| crystal | space group | theory | remark | result | measured |
|---|---|---|---|---|---|
| ordered MgS0.4Se0.6 | Imm2 | DFT (PBEsol) | - | computed energy gap 2.6 eV | - |
| BaCoOS | P21/m | HSE06 hybrid DFT | - | computed energy gap 3.2 eV | BaCoOS (Cmcm): band gap 1.3 eV (single crystal, 295 K, optical conductivity from reflectance) |
| HgMg2S3TeZn | Cm | HSE06 hybrid DFT | doubtful: it includes the strain energy of another functional's geometry | Mg2HgZnS4–Mg2HgZnTe4 mixing energy (I-42m endmembers as reference) 28.52 meV per atom | - |
| Mn2O4Sn | Cmmm | r2SCAN meta-GGA | - | atomic volume 13 Å^3/atom | - |
| Ba2Au | R-3m | DFT (PBEsol) | - | lowest optical phonon frequency at Γ (imaginary shown as negative) 59.99 cm^-1; phonon contribution to the basal-plane electrical resistivity at 300 K 45.56 uOhm cm; 300 K lattice-scattering resistivity along c 41.39 uOhm cm; EPC constant λ 0.358; average distance an electron travels between collisions at 300 K 5.665 nm | - |
| AlBr6Cs2Na | Fm-3m | PBEsol+D3(BJ) | - | computed lowest direct bandgap 2.522 eV | - |
| Al8Cu3Ni | Pm-3m | r²SCAN+rVV10 | - | computed energy gap 0.0 eV | - |
| IrS2 | P42/mnm | PET-MAD-S 1.6 (machine-learned potential) | - | lowest optical phonon frequency at Γ (imaginary shown as negative) -120.3 cm^-1 | - |
| As2SSe2 | C2/m | rVV10 | - | bulk modulus 29 GPa | - |
| Rh4SiP | R-3m | TM | - | DOS near E_F (about ±0.2 eV) 0.477 states/eV per atom | - |
| Al3GaInP6Sc | P3 | GFN1-xTB (tight binding) | - | bulk modulus 67 GPa | - |
| C3NbTiW | Cm | r2SCAN meta-GGA | doubtful | EPC constant λ 2.293; average distance an electron travels between collisions at 300 K 0.812 nm | - |